crystal; space group; case; functional; remark; result; expt.
Ge; I4/mmm; (110) surface, 12.2 Å film, hydrogen-capped; LDA; -; computed band gap 0.48 eV; -
zinc-blende InP; -; -; PBE; -; energy of formation -0.23 eV per atom; formation enthalpy -22.3 kcal/mol (298 K)
Cs2LiInCl6; P4/mmm; -; PW91; -; computed band gap 0.89 eV; -
L12 PtAu3; Pm-3m; -; CHGNet 0.3.0 (machine-learned potential); -; bulk modulus 162 GPa; -
HfTiN; Cmmm; -; PBEsol; -; lowest optical phonon at the zone centre (negative if imaginary) 59.56 cm⁻¹; -
B2NP; R3m; (11-20)-oriented surface, d_slab = 7.2 Å; PBE; doubtful: it includes the strain energy of another functional's geometry; surface energy 0.54 J/m²; -
α-cristobalite SiO2; P41212; -; Tersoff (force field); -; volume 15.3 Å³ per atom; volume 14.27 Å³/atom (diffraction)
MgZn2Te3; P3m1; -; HSE06@PBE; -; computed band gap 2.16 eV; -
MgMn3F8; Immm; O_i⁰ defect, simulation box of 24 atoms; PBEsol; doubtful: differences from other cells or methods may come from unequal k-meshes, smearings or other settings; largest spin moment on one atom 3.739 μB; -
CaMg3CdO5; Imm2; -; PBEsol; -; "density 4.563 g/cm³; mean distance to the nearest neighbour 2.165 Å; lattice constant a 3.133 Å; lattice constant b 4.514 Å; lattice constant c 15.72 Å; mean distance from Mg to its 6 nearest neighbours 2.203 Å"; -
AlNbAs2Br2; Pm; isolated sheet, N = 2 layers; MS2; doubtful; ionization potential 5.53 eV; -
fcc LaH3; -; (110)-oriented surface, d_slab = 9.8 Å; PBE; -; ionization potential 2.46 eV; -
AlSb; Cmcm; (110)-oriented surface, d_slab = 16.7 Å; LDA; doubtful: it includes the strain energy of another functional's geometry; surface energy 0.56 J/m²; -
TiMo7N8; P3m1; -; r2SCAN; -; "lattice constant a 5.742 Å; lattice constant c 5.598 Å"; -
In2Ga; I4/mmm; (001)-oriented surface, d_slab = 12.6 Å; PBE; doubtful: it includes the strain energy of another functional's geometry; surface energy 0.27 J/m²; -
Ga2TeSe; P-3m1; isolated sheet, N = 2 layers; r²SCAN+D3(BJ); -; hole mass (harmonic mean over directions) 1.158 m_e; -